Simulation summary

With Stillinger-Weber (force field), we obtain for zinc-blende ZnS (No. 216) (under +1.5% shear between [110] and [001]) (remark: without LO-TO splitting) a highest zone-center phonon frequency of 474 cm⁻¹. When unstrained ZnS (F-43m) is measured, the highest zone-centre phonon is 278 cm⁻¹ (at 16 K, by Raman scattering).
With MACE-MPA-0 (machine-learned potential), we obtain for cubic dilithium sulfide (No. 225) (with the lattice vectors of Li2Se) (remark: without LO-TO splitting) a highest zone-center phonon frequency of 284 cm⁻¹. As measured, unstrained Li2S (Fm-3m) has a highest zone-centre phonon of 373 cm⁻¹ (powder, Raman spectroscopy).
With PBEsol, we obtain for cubic iridium monosilicide (No. 221) (with the lattice vectors of CoSi) (remark: without LO-TO splitting) a highest zone-center phonon frequency of 395 cm⁻¹.
Calculations on a 2D slab of Mo2SSe3 with r2SCAN (remark: without LO-TO splitting) yield a highest zone-center phonon frequency of 412 cm⁻¹.
Calculations on monoclinic Ti3PtSi4 (No. 11) with PET-MAD-S 1.6 (machine-learned potential) (remark: without LO-TO splitting) yield a highest zone-center phonon frequency of 433 cm⁻¹.
With PET-OMat-S (machine-learned potential), we obtain for ZrSi3Ge4 (P3m1) (remark: without LO-TO splitting) a highest zone-center phonon frequency of 455 cm⁻¹.
With PBEsol, we obtain for tetragonal lanthanum copper oxysulfide (No. 129) ((001) in-plane biaxial strain of +2%) (remark: without LO-TO splitting) a highest zone-center phonon frequency of 447 cm⁻¹.
Calculations on gallium mononitride ((0001) in-plane biaxial strain of -1%) with PBE (remark: without LO-TO splitting) yield a highest zone-center phonon frequency of 665 cm⁻¹. In experiments on unstrained GaN (P63mc), the highest zone-centre phonon is 692 cm⁻¹ (300 K, inelastic x-ray scattering).